Simulation summary

HSE predicts that 4H-germanium (+2% biaxial strain in (0001), no Poisson relaxation) (remark: doubtful: the step to a band edge, which was taken from another method's bands, may not hold here) has a calculated VBM–CBM gap of 0.00 eV.

GGA-PBEsol gives RuCoNiSi6 (P3m1) (+4.5% shear strain between [0001] and [1-100]) a calculated VBM–CBM gap of 0.00 eV.

r²SCAN predicts that a two-dimensional crystal of Al2SeS (at the lattice parameters of Ga2SeS) has a calculated VBM–CBM gap of 2.30 eV.

PBE0 predicts that monoclinic La2ScInO6 (#14) (strained +1.12% in shear between [010] and [001]) has a calculated VBM–CBM gap of 5.75 eV.

GW (G0W0 from PBE) predicts that CuAu-ordered GaAlN2 has a calculated VBM–CBM gap of 4.09 eV.

GGA-PBE predicts that tetragonal Sr2PbZr3O9 (#123) (at 4 gigapascals) has a calculated VBM–CBM gap of 3.02 eV.

rev-vdW-DF2 predicts that MoSeTe (P3m1) (-0.75% biaxial strain in the (0001) plane) has a calculated VBM–CBM gap of 0.23 eV.

In experiments on CaTiO3 (orthorhombic, Pnma), the band gap is 3.6 eV. GW (G0W0 from PBE) gives rhombohedral CaTiO3 (calcium titanium oxide) (#160) a calculated VBM–CBM gap of 4.07 eV.

mBJ predicts that monoclinic Li2HfO3 (lithium hafnate) (#12) (biaxial ε∥ = +1%, (001) plane) has a calculated VBM–CBM gap of 5.91 eV.

When ZrO2 (P42/nmc) is measured, the band gap is 5.8 eV (tetragonal). GW (G0W0 from PBE) gives t-zirconium dioxide a calculated VBM–CBM gap of 5.53 eV.

PBE0 predicts that Sr2TiPbO6 (P4/mmm) has a calculated VBM–CBM gap of 1.84 eV.

PBEsol+U predicts that rhombohedral MgNiTi2O6 (#146) has a calculated VBM–CBM gap of 3.26 eV.

DFT-LDA gives orthorhombic GaB3N2P2 (#38) (at 1.5 gigapascals) a calculated VBM–CBM gap of 0.00 eV.

r²SCAN gives monoclinic Hf2Ta3WC6 (#8) a calculated VBM–CBM gap of 0.00 eV.

When AgGaTe2 (I-42d) is measured, the band gap is 1.32 eV. r²SCAN gives AgGaTe2 (I-42d) a calculated VBM–CBM gap of 0.75 eV.

GW (G0W0 from PBE) predicts that trigonal Al4TeSeS2 (#156) (at the lattice parameters of Ga4TeSeS2) has a calculated VBM–CBM gap of 1.40 eV.

rev-vdW-DF2 gives WMoO4 (P-6m2) a calculated VBM–CBM gap of 0.43 eV.

optB86b-vdW predicts that NiCu2Al (P2/m) (-0.5% biaxial strain in the (001) plane) has a calculated VBM–CBM gap of 0.00 eV.

r²SCAN gives orthorhombic Pb3Hf3N8 (#44) a calculated VBM–CBM gap of 0.25 eV.

When PbSe0.5Te0.5 (alloy, Fm-3m) is measured, the band gap is 0.3 eV (300 K, optical gap). HSE gives tetragonal Pb2TeSe (#123) a calculated VBM–CBM gap of 0.58 eV.

r²SCAN+D3(BJ) gives AuAg2Cu2In7 (P2) (-3% biaxial strain in the (001) plane) a calculated VBM–CBM gap of 0.00 eV.

As measured, Ga0.5In0.5Sb (alloy, F-43m) at ambient pressure has a band gap of 0.43 eV. GGA-PBEsol predicts that orthorhombic InGaSb2 (#59) (at 6 gigapascals) has a calculated VBM–CBM gap of 0.00 eV.

DFT-LDA predicts that Tl3Al3P3SbAs2 (P31m) (at 4 GPa) has a calculated VBM–CBM gap of 0.20 eV.

GGA-PBEsol gives tetragonal RuNiAl2 (#123) a calculated VBM–CBM gap of 0.00 eV.

GGA-PBE gives ZnHgTe2 (R3m) (+2% biaxial strain in the (0001) plane) a calculated VBM–CBM gap of 0.00 eV.

Experimentally, AlN (F-43m) has a band gap of 5.34 eV (zincblende). GGA-PBE gives zincblende aluminum nitride a calculated VBM–CBM gap of 3.31 eV.

GGA-PBEsol predicts that PbAl2ZrO6 (I-42m) has a calculated VBM–CBM gap of 1.93 eV.

GGA-PBE gives Cd2Zn2PbGeO8 (Pmm2) a calculated VBM–CBM gap of 0.15 eV.

revPBE gives HfTaNbZrO8 (Cmm2) (+3% uniaxial strain along [100], other dimensions held) a calculated VBM–CBM gap of 0.00 eV.

HSE06@PBE gives monoclinic CsK3Se6 (#8) a calculated VBM–CBM gap of 1.44 eV.

r²SCAN predicts that orthorhombic MoFe2B4 (#71) (ε = -1.5% along [010], all other strain components zero) has a calculated VBM–CBM gap of 0.00 eV.

Experiment gives unstrained Al2SiO5 (Pnma) a band gap of 9.1 eV (single crystal, XPS valence edge plus core-level electron energy loss onset). GGA-PBEsol predicts that sillimanite (Al2SiO5) (biaxial ε∥ = -3%, (100) plane) has a calculated VBM–CBM gap of 5.22 eV.